Computed values

* SnTaTe4 [P-6m2]: r2SCAN+rVV10 D(E) averaged from about 0.2 eV below to about 0.2 eV above EF 0.771 states/eV per atom
* β-GaNi: r2SCAN D(E) averaged from about 0.2 eV below to about 0.2 eV above EF 0.407 states/eV per atom, Fermi-surface average of vF 7.646 10⁵ m/s, Hill-averaged shear modulus GH 48.55 GPa, E_VRH 133.4 GPa, C11 196.4 GPa, C12 165.4 GPa
* AlTi [Cmmm], keeping the MoAl lattice: PBEsol D(E) averaged from about 0.2 eV below to about 0.2 eV above EF 1.066 states/eV per atom
* O2PbSSn [P4/mmm], at 3 GPa: PBE D(E) averaged from about 0.2 eV below to about 0.2 eV above EF 0.035 states/eV per atom
* Co2NiPt [Cmmm]: PBE D(E) averaged from about 0.2 eV below to about 0.2 eV above EF 1.084 states/eV per atom, Fermi-surface average of vF 3.220 10⁵ m/s, spin polarisation of the electronic states near the Fermi level -67.74 %, maximum local spin moment 1.698 μ_B
* NbS2 [R3m], at 8 GPa: PBE+D3(BJ) D(E) averaged from about 0.2 eV below to about 0.2 eV above EF 0.791 states/eV per atom, Fermi-surface average of vF 2.816 10⁵ m/s, enthalpy difference with respect to the 2H (trigonal prismatic) structure -15.87 meV atom⁻¹
* CoCu [P4/nmm]: PBE D(E) averaged from about 0.2 eV below to about 0.2 eV above EF 0.840 states/eV per atom, Fermi-surface average of vF 3.494 10⁵ m/s, spin polarisation of the electronic states near the Fermi level -63.73 %, Hill-averaged shear modulus GH 69.13 GPa, E_VRH 181.5 GPa, C11 271.5 GPa
* AuSbSn8 [C222], (001) in-plane biaxial strain of -2.4%: SCAN (remark: doubtful: the k-mesh, or the interpolation on it, may be too coarse) D(E) averaged from about 0.2 eV below to about 0.2 eV above EF 0.464 states/eV per atom
* ordered Si0.5Ge0.3Sn0.2 [R3m], uniaxially strained by +1.2% along [0001]: optB86b-vdW D(E) averaged from about 0.2 eV below to about 0.2 eV above EF 0.045 states/eV per atom
* MnFePtCo5 [Pmmm], +1% uniaxial strain along [010]: PBE D(E) averaged from about 0.2 eV below to about 0.2 eV above EF 1.197 states/eV per atom, spin polarisation of the electronic states near the Fermi level -42.53 %, maximum local spin moment 3.068 μ_B, elastic strain energy 0.761 meV atom⁻¹, axial stress under uniaxial loading (tensile positive) 2.102 GPa
* Al4PtRh [P4/mmm], uniaxially strained by +4.5% along [100]: PBE D(E) averaged from about 0.2 eV below to about 0.2 eV above EF 0.415 states/eV per atom
* B2 MnNi: r2SCAN D(E) averaged from about 0.2 eV below to about 0.2 eV above EF 0.527 states/eV per atom, Fermi-surface average of vF 4.097 10⁵ m/s, spin polarisation of the electronic states near the Fermi level -37.78 %, maximum local spin moment 3.755 μ_B
* BiMn3Ni3P2 [P-6]: r2SCAN D(E) averaged from about 0.2 eV below to about 0.2 eV above EF 0.429 states/eV per atom, spin polarisation of the electronic states near the Fermi level -2.95 %, maximum local spin moment 3.508 μ_B
* Ba2O6RuTi [P4/mmm]: PBE D(E) averaged from about 0.2 eV below to about 0.2 eV above EF 0.376 states/eV per atom
* Br2ClCsSc [P4/mmm]: PBE D(E) averaged from about 0.2 eV below to about 0.2 eV above EF 0.534 states/eV per atom
* Al3Zr4 [P6/mmm], (0001) in-plane biaxial strain of +2.4%, no out-of-plane cell relaxation: PW91 D(E) averaged from about 0.2 eV below to about 0.2 eV above EF 0.516 states/eV per atom
* Fe [Im-3m], (001) in-plane biaxial strain of +1.6%, no out-of-plane cell relaxation: PBEsol D(E) averaged from about 0.2 eV below to about 0.2 eV above EF 0.937 states/eV per atom, Fermi-surface average of vF 4.220 10⁵ m/s, spin polarisation of the electronic states near the Fermi level 44.21 %, maximum local spin moment 2.109 μ_B; vs measured: unstrained Fe (Im-3m): ordered moment = 2.2 μB (for Fe, polarized neutron diffraction)
* BrOV, sheet, biaxial in-plane strain ε = +2%: PBEsol D(E) averaged from about 0.2 eV below to about 0.2 eV above EF 0.788 states/eV per atom, spin polarisation of the electronic states near the Fermi level 98.49 %, maximum local spin moment 1.502 μ_B, elastic strain energy 8.465 meV atom⁻¹, average in-plane stress σ2D (+ tensile, − compressive) 3.119 N/m
* FTaV [Cm], (001) in-plane biaxial strain of +2%: PBEsol D(E) averaged from about 0.2 eV below to about 0.2 eV above EF 0.654 states/eV per atom, Fermi-surface average of vF 3.245 10⁵ m/s, elastic strain energy 8.135 meV atom⁻¹, avg. in-plane stress (+ = tension) 4.600 GPa
* Cr2FeS2Se2 [C2/m], (001) in-plane biaxial strain of +1.6%: revPBE D(E) averaged from about 0.2 eV below to about 0.2 eV above EF 0.525 states/eV per atom, spin polarisation of the electronic states near the Fermi level 87.42 %, maximum local spin moment 3.139 μ_B
* KMnP [P4/nmm], at 2 GPa: PBE (remark: not the ground state) D(E) averaged from about 0.2 eV below to about 0.2 eV above EF 0.720 states/eV per atom, spin polarisation of the electronic states near the Fermi level -31.30 %, maximum local spin moment 1.721 μ_B; vs measured: KMnP (P4/nmm) at ambient pressure: ordered moment = 3.96 μB (powder, for Mn, 12 K, neutron diffraction)
* AgAlSTe [R3m]: PBEsol D(E) averaged from about 0.2 eV below to about 0.2 eV above EF 0.224 states/eV per atom, Fermi-surface average of vF 5.497 10⁵ m/s
* NiRu [P3m1]: revTPSS D(E) averaged from about 0.2 eV below to about 0.2 eV above EF 1.452 states/eV per atom, spin polarisation of the electronic states near the Fermi level -10.83 %, maximum local spin moment 0.441 μ_B
* Ta2CN [C2/m]: PW91 D(E) averaged from about 0.2 eV below to about 0.2 eV above EF 0.307 states/eV per atom
* AuBiSeTe [R3m]: PBE+D3(BJ) (remark: doubtful) D(E) averaged from about 0.2 eV below to about 0.2 eV above EF 0.037 states/eV per atom
* ordered Ge0.25Si0.75C [Cm], (001) in-plane biaxial strain of -2%: PBE D(E) averaged from about 0.2 eV below to about 0.2 eV above EF 0.171 states/eV per atom, elastic strain energy 10.04 meV atom⁻¹, avg. in-plane stress (+ = tension) -7.245 GPa
* C4MoNbTi2 [P2/m], keeping the Ti2HfMoC4 lattice: PBE D(E) averaged from about 0.2 eV below to about 0.2 eV above EF 0.395 states/eV per atom
* AlCu [R-3m]: PBE D(E) averaged from about 0.2 eV below to about 0.2 eV above EF 0.347 states/eV per atom
* RhCo3 [Cmmm], +0.8% biaxial strain in the (010) plane: revPBE D(E) averaged from about 0.2 eV below to about 0.2 eV above EF 1.289 states/eV per atom, spin polarisation of the electronic states near the Fermi level -61.13 %, maximum local spin moment 1.844 μ_B
* InBi [Fm-3m]: PBE D(E) averaged from about 0.2 eV below to about 0.2 eV above EF 0.634 states/eV per atom, Fermi-surface average of vF 11.06 10⁵ m/s
* CN3NbW3 [P3m1], keeping the VW3CN3 lattice: LDA D(E) averaged from about 0.2 eV below to about 0.2 eV above EF 0.359 states/eV per atom
* MgCu6Zn [P4/mmm], +1.6% biaxial strain in the (110) plane, other dimensions held: r2SCAN D(E) averaged from about 0.2 eV below to about 0.2 eV above EF 0.288 states/eV per atom, elastic strain energy 5.081 meV atom⁻¹, avg. in-plane stress (+ = tension) 4.340 GPa